r²SCAN gives the (110) facet of monoclinic Nb2Mo3 (C2/m) (12.7 Å thick film) a workfunction of 4.0 eV.

AM05 gives Al substituting for Zn (site 3 of 3) in Zn3In2O6 (R3m) (16.7% Al) a computed energy gap between occupied and unoccupied states of 0.000 eV.

GGA-PBEsol predicts that the (110) facet of cubic ZrPtGe (F-43m) (10.8 Å thick film) has an electron affinity (EA) of 3.9 eV.

GGA-PBE predicts that orthorhombic SiC (Imm2) has an a-axis lattice constant of 2.923 Å, a lattice constant b of 3.123 Å and a length of lattice vector c of 14.16 Å.

GGA-PBEsol predicts that orthorhombic YNiPt4 (Cmmm) has a mean interatomic distance between platinum and its 6 nearest neighbouring atoms of 2.630 Å.

GGA-PBEsol predicts that O substituting for F in BaZnAsF (P4/nmm) (12.5% O) has an a-axis lattice constant of 4.184 Å, a length of lattice vector c of 9.608 Å, an average nearest-neighbor distance at the 4-coordinate dopant site of 2.480 Å and a relative change in volume per atom of 0.988 %.

SevenNet-l3i5 (machine-learned potential) gives monoclinic Sc4O3Se2S (C2) a formation energy from the elements of -2.4 eV/atom.

GGA-PBE predicts that P substituting for O (next to 1 Hf and 1 Ta) in Ba2HfTaO6 (P4/mmm) (1 in 18) (remark: doubtful) has a substitutional energy of 5.5 eV.

MACE-MPA-0 (machine-learned potential) predicts that the (010) facet of monoclinic In2AlPAs2 (Cm) (6.3 Å thick film) has a surface energy γ of 0.6 J/m².

r2SCAN+D4 predicts that the (110) facet of GaSb (4.4 Å thick film) has a VBM depth below vacuum of 5.0 eV. Experimentally, it has an ionisation energy of 4.76 eV (single crystal, (110) face, photoelectric threshold).

LDA predicts that half-Heusler MgPtSb (F-43m) (remark: doubtful: it includes the strain energy of another functional's geometry) has a formation energy from the elements of -0.7 eV/atom.

r²SCAN predicts that a neutral As-on-In antisite (site 3 of 3) in In3GaAs4 (P1) (32-atom cell, from the pure elements) (remark: doubtful: it includes the strain energy of another functional's geometry) has a defect formation enthalpy ΔH_f of 2.0 eV.

GGA-PBEsol gives Cd2MgZnSe4 (Pm) an aggregate compressional wave velocity V_P of 3.899 km s⁻¹, an isotropic aggregate V_S of 1.842 km s⁻¹ and a Debye temperature derived from elastic moduli of 207.9 K.

HSE06@PBE predicts that a 2D slab of monoclinic In2AlGaSe2Te2 (Pm) (2L) has a computed minimum direct energy gap of 1.493 eV.

GGA-PBE predicts that the (10-11) facet of rhombohedral GaAlO3 (R-3) (16.3 Å thick film) has a computed band gap of 2.5 eV. In the lab, GaAlO3 (alloy, R-3c) shows a band gap of 6.45 eV (film, XPS energy-loss onset).

r²SCAN predicts that orthorhombic InGaSb2 (C222) has a computed band gap of 0.0 eV. Experiment gives Ga0.5In0.5Sb (alloy, F-43m) a band gap of 0.43 eV.

r2SCAN+D3(BJ)-ATM predicts that a 2D slab of 1T-TiTe2 (P-3m1) (4L) has an energy of cleavage of 0.4 J/m².

PET-MAD-S 1.6 (machine-learned potential) gives the (100) facet of monoclinic Ti5C2N3 (C2/m) (17.5 Å thick film) a surface energy γ of 4.4 J/m².

r2SCAN+D3(BJ) predicts that monoclinic Hf2SnS6 (C2/m) has a cell volume per atom of 23 Å³ per atom.

PET-OMAD-S (machine-learned potential) gives rhombohedral SnGeSSe (R3m) a cell volume per atom of 23 Å³ per atom.

PET-OMat-S (machine-learned potential) predicts that orthorhombic Fe2CoNi (Cmcm) has a compression modulus of 179 GPa.

rev-vdW-DF2 gives the (10-10) surface of wurtzite AlAs (P63mc) (6.9 Å film) a VBM depth below vacuum of 5.6 eV. Experiment gives AlAs (F-43m) an ionisation energy of 6 eV.

GGA-PBE gives the point defect O_N in AlN (+2.4% (0001) epitaxial strain, dopant fraction 1/24) a computed widest gap in the density of states around E_F of 3.465 eV and a computed energy gap between occupied and unoccupied states of 0.000 eV. Measurements on undoped AlN (P63mc) find a band gap of 6.1 eV (direct).

WC predicts that the (11-20) facet of rhombohedral TlYS2 (R-3m) (4.0 Å thick film) has an electron affinity (EA) of 3.0 eV.

SevenNet-l3i5 (machine-learned potential) gives the point defect Si_B in calcite-type AlBO3 (1 in every 8 substituted) a substitutional energy of 1.6 eV.

LDA gives a 2D slab of monoclinic Sc4Se3Te3 (P2/m) (layer number N = 1) a computed band gap of 0.5 eV.

PET-MAD-S 1.6 (machine-learned potential) gives a neutral Ga vacancy in ZrTi2Ga4 (I4/mmm) (28-atom cell, from the pure elements) a defect formation enthalpy ΔH_f of 2.4 eV.

PET-OMat-S (machine-learned potential) predicts that orthorhombic CoCuSi2 (Pmn21) (remark: doubtful: it relaxed to a cell whose proportions differ from the given one's by over 8%) has a compression modulus of 139 GPa.

LAK gives Zr2NbC3 (Immm) (remark: doubtful: it includes the strain energy of another functional's geometry) a mixing energy relative to ZrC and NbC in the Fm-3m structure of -27.61 meV/atom.

PET-OMat-S (machine-learned potential) predicts that the point defect Te_Br in rhombohedral Na4PBr (R-3m) (1 in every 4 substituted) has a substitutional energy of 0.9 eV.

LDA predicts that trigonal Co2NiSi6 (P-3m1) has an electronic DOS in a window of about ±0.2 eV centered on the Fermi energy of 0.224 states/eV per atom.

SCAN gives the (001) facet of cubic SrSi2 (6.6 Å thick film) a workfunction of 3.4 eV.